Computed values

r2SCAN+rVV10 run on UTiO5 (space group C2/c) finished: net spin moment = 0.00 μB per atom
DFT (PBE) run on K2NbWO6 (space group Fm-3m) finished: shear modulus μ = 118 GPa, modulus of elasticity = 292 GPa
HSE06 hybrid DFT run on Na2BiSb (space group P212121) finished: theoretical band gap Eg = 0.55 eV
r2SCAN meta-GGA run on zinc aluminum selenide (ZnAl2Se4) (space group Fd-3m) finished: V/N = 21.2 Å³ per atom [experimental value: ZnAl2Se4 (I-4): volume = 23.58 Å³/atom (diffraction)]